DFT results

| Compound | Space group | Case | Method | Remark | Result | expt. |
|---|---|---|---|---|---|---|
| MgZn3O4 | R3m | - | r²SCAN | - | formation enthalpy -1.93 eV per atom | - |
| spinel CaY2S4 | - | - | PBE | doubtful | formation enthalpy -2.09 eV per atom | - |
| ZnCu2Ni | P4/mmm, no. 123 | at 1.5 GPa | PBEsol | - | V/N 11.3 Å^3/atom | ZnCu2Ni (P4/mmm) at ambient pressure: volume 12.01 Å³/atom (diffraction) |
| YI | P-3m1 | - | vdW-DF-cx | - | elastic stiffness constant C13 9.96 GPa; elastic stiffness constant C33 45.07 GPa; elastic stiffness constant C44 10.30 GPa; Poisson's ratio (Hill) 0.275 | - |
| GeIn2Te4 | - | sheet, -1.5% biaxial strain in its plane | PBEsol | - | calculated band gap Eg 0.00 eV | - |
| AuInAg6 | P4/mmm, no. 123 | - | PBEsol | - | electronic density of states near the Fermi level (within about 0.2 eV) 0.271 states/eV per atom | - |
| Ti6ZrN7 | C2/m, no. 12 | -0.8% equibiaxial strain in (001) | PET-OMAD-S (machine-learned potential) | - | elastic strain energy 1.859 meV atom⁻¹; average in-plane stress (σxx + σyy)/2 (tensile > 0) -3.883 GPa | - |
| SnSSe | P3m1, no. 156 | - | PBE+D3(BJ) | - | unit-cell edge length a 3.753 angstrom; unit cell dimension c 17.89 angstrom; density ρ 5.245 g/cc; average nearest-neighbour interatomic distance 2.651 angstrom | - |
| ZnRhY2 | P4/mmm, no. 123 | -3% equibiaxial strain in (001) | PBE | - | electronic density of states near the Fermi level (within about 0.2 eV) 0.695 states/eV per atom; average in-plane stress (σxx + σyy)/2 (tensile > 0) -3.433 GPa | - |
| TiSrO3 | P63/mmc, no. 194 | +2.4% equibiaxial strain in (0001) | PET-OMAD-S (machine-learned potential) | - | V/N 12.6 Å^3/atom | unstrained TiSrO3 (Pm-3m): volume 11.91 Å³/atom (diffraction) |
| V3La2K2O10 | I4/mmm, no. 139 | - | PBE | - | density ρ 5.056 g/cc; average nearest-neighbour interatomic distance 2.061 angstrom; unit-cell edge length a 3.883 angstrom; unit cell dimension c 29.14 angstrom; mean radius of the first coordination shell around the vanadium site 1.883 angstrom | - |
| Nb2S3Se | P-6m2, no. 187 | P3m1 site ordering, fraction of unlike pairs = 15% | vdW-DF-C09 | doubtful: it includes the strain energy of another functional's geometry | formation enthalpy -1.23 eV per atom | - |
| Sr3Ba3Cs2 | R3m, no. 160 | +2% [0001] uniaxial strain, lateral dimensions fixed | PBE | - | average nearest-neighbour interatomic distance 4.429 angstrom; minimum distance from Cs to its nearest neighbors 4.428 angstrom; distance from cesium to the furthest atom in its first coordination sphere 4.562 angstrom | - |
| InAlNSb | Cm | on the lattice of InGaNSb | PBE | - | electronic density of states near the Fermi level (within about 0.2 eV) 0.354 states/eV per atom; average band velocity magnitude at EF 5.329 10⁵ m/s | - |
| orthorhombic tridymite (SiO2) | C2221, no. 20 | +2.4% equibiaxial strain in (001) | PET-MAD-S 1.6 (machine-learned potential) | - | elastic strain energy 3.337 meV atom⁻¹; average in-plane stress (σxx + σyy)/2 (tensile > 0) 1.612 GPa | - |
| Ge2BiSbTe5 | P1 | P1 order with 67% unlike pairs | PET-MAD-S 1.6 (machine-learned potential) | - | formation enthalpy -0.09 eV per atom | - |